Computed values

According to r2SCAN+rVV10, from the Fermi surface, hafnium trifluoride (HfF3) in Pm-3m has an average unscreened plasma frequency of 3.38 eV.

At the r²SCAN level, Th3As4 in Pnma shows a phonon mean free path at 50% cumulative lattice thermal conductivity at 300 K (BTE, r2SCAN) of 21.5 nm and a four-phonon scattering fraction for heat-carrying modes at 300 K from the Boltzmann transport equation with r2SCAN of 9.0 %.

According to linear response in PBEsol, Zr3TiN4 in I4/mmm has an electron-phonon coupling constant λ of 0.85.

At the r²SCAN level, the (110) surface of LiTiO2 in P-4m2 shows a surface energy σ of 1.0 J/m².

According to HSE06+D3, ZnI in P63/mmc has a ΔE_f of -0.4 eV/atom.

According to GGA-PBEsol, BaTh5P4 in P-3m1 has a modulus of elasticity in shear of 22 GPa and an elastic modulus of 58 GPa.

According to r²SCAN, CaB2C14 in Fmm2 has a volumetric mass density of 1.95 g cm⁻³, a ΔE vs. competing phases of 38 meV/atom and an atomization energy per atom of 7.22 eV/atom.

At the r2SCANh level, InAl2As3 in P-4m2 shows a calculated electronic band gap of 1.9 eV.

According to isotropic Eliashberg theory in r2SCAN, ScPd2Si in Cmcm has an isotropic Migdal–Eliashberg critical temperature of 0.0 K.

At the phonons alone in PBEsol, at 300 K level, Ca2AgN in P-1 shows an electronic mean free path ℓ at T = 300 K of 15.6 nm.

At the HSE06 with spin-orbit coupling level, KBa2SnBiH2(CN2) in P3m1 shows an overall weight of one spin axis in the CB-edge spin texture with the HSE06 hybrid functional of 50 %, an offset of the smallest direct gap above the band gap from the HSE06 hybrid functional with spin-orbit interaction of 0.01 eV, a valence-band-edge valley splitting calculated with HSE06 of 0.000 meV, a Rashba contribution to the spin texture at the conduction band edge (HSE06) of 100 % and a Rashba contribution to the spin texture at the valence band edge (HSE06) of 0.00 %.

At the optB86b-vdW level, NaSi2 in P-3m1 shows a volume of 22 Å³ per atom.

At the r²SCAN level, WMoSe4 in P-6m2 shows an electronic part of the relative permittivity at the r²SCAN level of 12.57.

At the Boltzmann equation in PET-OMat, on a structure that the potential relaxed and DFT didn't level, Y3Cu3O8 in P63 (temperature: 300) shows an orientationally averaged κ_ph at T = 300 K from the BTE with MLIP force constants of 3.32 W/(m·K), a lattice thermal conductivity along the most conductive direction at 300 K from the Boltzmann transport equation with a machine-learned potential of 3.85 W/(m·K), a lattice thermal conductivity along the least conductive direction at 300 K (BTE, machine-learned potential) of 3.06 W/(m·K), a lattice thermal conductivity anisotropy ratio κ_max/κ_min at 300 K (BTE, machine-learned potential) of 1.26, an isotopically pure mean κ_L at 300 K (MLIP, BTE) of 3.34 W/(m·K) and an average phonon broadening relative to mode frequency at 300 K from the BTE with a machine-learning force field of 3.60 %.

According to HSE, FeGeSi30 in P1 has a calculated electronic band gap of 1.2 eV.

According to r²SCAN, sodium magnesium fluoride (NaMgF3) in Pnma has a volume of 11 Å³ per atom. In the lab, it shows a volume of 11.28 Å³/atom (diffraction).

According to r2SCAN+rVV10, the (01-11) surface of Ba2Pb(TeO3)3 in P3 (remark: perhaps lowered by a distortion) has a surface energy σ of 0.4 J/m².

According to r²SCAN, ScIn3Ga6O12N2 in P3m1 (temperature: 300) has a largest eigenvalue of κ_lat (r2SCAN, phonon BTE, T = 300 K) of 17.17 W/(m·K), a mean κ_lat at 300 K with no phonon–isotope scattering (r2SCAN phonon BTE) of 15.32 W/(m·K), a four-phonon scattering fraction for heat-carrying modes at 300 K from the Boltzmann transport equation with r2SCAN of 4.1 %, a phonon mean free path at 50% cumulative lattice thermal conductivity at 300 K (BTE, r2SCAN) of 74.9 nm, a κ_L along a at 300 K (BTE, r2SCAN) of 17.17 W/(m·K) and a lattice thermal conductivity along the b axis at 300 K (BTE, r2SCAN) of 17.17 W/(m·K).

According to r²SCAN, dicobalt arsenide (Co2As) in Amm2 has a largest site-resolved magnetic moment of 1.62 μB, a μ_0M_s of 0.00 T, an abs(P(E_F)) of 0.00 % and an energy advantage of parallel spin alignment over the best alternative arrangement of -15 meV per magnetic atom.

At the r²SCAN level, the (116) surface plane of Zn2SnP2Te in I-4m2 shows a surface energy σ of 0.6 J/m².

According to r²SCAN, CaAl2O4 in P21/c has a ΔE_f of -3.3 eV/atom. In experiments on it, the formation enthalpy is -560 kcal/mol (298 K).

According to the Boltzmann equation for a metal (r2SCAN, scaled by Ziman's formula, with PBEsol's spin-orbit correction), Pt3B2 in R-3c (spin-orbit: if heavy) has an electrical resistivity due to phonon scattering at 77 K in the Ziman approximation, using r2SCAN with any correction for spin-orbit interaction of 2.01 μΩ cm.

At the r2SCAN+U level, NdCr19O48 in P1 shows a ΔE_f of -1.9 eV/atom.

At the r2SCAN, from the Fermi surface level, niobium disulfide (NbS2) in C2/m shows an average unscreened plasma frequency of 2.61 eV.